Simulation summary

When Al4SiC4 (P63mc) at ambient pressure is measured, the volume is 11.20 Å³/atom (298 K, diffraction).
Q: What does PET-OMAD-S+D3(BJ) (machine-learned potential) give for Al4SiC4 [P63mc] (at 3 GPa)?
A: The volume is 10.8 Å³/atom.

Q: What does SevenNet-0 (machine-learned potential) give for orthorhombic SnIn2S [Pmm2] (remark: doubtful: it relaxed to a cell whose proportions differ from the given one's by over 8%)?
A: The energy relative to the I-42d order is 4.458 meV/atom.